Computed values

Compound & Space group & Functional & Modulus of elasticity in shear [GPa] & Tensile modulus [GPa] & Lateral contraction ratio ν & Crystallographic density D$_{x}$ [g/cm3] & B [GPa] & Universal anisotropy index A^U & lab value \\
\hline
UPt$_3$Cs$_2$Se$_6$ & Fmmm & r2SCAN+rVV10 & 13.4 & 34.7 & 0.30 & 7.53 & 25.3 & 0.83 & - \\
2H delafossite copper gallium oxide & - & r2SCAN meta-GGA & 66.7 & 177 & 0.33 & 6.30 & 166 & 2.3 & CuGaO2 (R-3m): density 6.034 g/cm³ (X-ray); CuGaO2 (delafossite, R-3m): bulk modulus 202 GPa (powder) \\